DFT results

| crystal | space group | theory | longitudinal velocity of sound [km s⁻¹] | shear wave velocity [km s⁻¹] | Debye characteristic temperature [K] | expt. |
|---|---|---|---|---|---|---|
| L12 Cu3Au | Pm-3m | MS2 | 4.43 | 2.15 | 304 | Debye temperature 285 K (calorimetric, low-temperature limit) |
| tetragonal LuNi<sub>2</sub>B<sub>2</sub>C | I4/mmm | r2SCAN | 6.03 | 3.11 | 468 | Debye temperature 360 K (calorimetric, specific heat) |
| rutile-type MnF<sub>2</sub> | - | optB86b-vdW | 5.69 | 2.61 | 360 | longitudinal speed of sound 5.777 km/s (rutile, 298 K, isotropic Hill average from single-crystal elastic constants, ultrasonic pulse), transverse speed of sound 2.841 km/s (rutile, 300 K, Hill average of single-crystal constants, pulse ultrasonic), Debye temperature 367 K (rutile, from elastic constants) |
| δ-WC | - | vdW-DF2 | 6.71 | 4.09 | 600 | longitudinal speed of sound 7.18 km/s (ceramic, 98.5% dense, sound velocity measurement), transverse speed of sound 3980 m/s, Debye temperature 617 K (from elastic constants, per gram-atom of alloy) |